DFT results

At the PBE level, MgZn3S4 in P-43m (-1.5% biaxial strain in the (111) plane) shows a calculated minimum direct energy gap of 2.291 eV. When Zn0.75Mg0.25S (alloy, P63mc) is measured, the band gap is 3.95 eV (film, 300 K, optical transmission).
According to LDA, a sheet of Mo2SSe3 has a calculated minimum direct energy gap of 1.578 eV.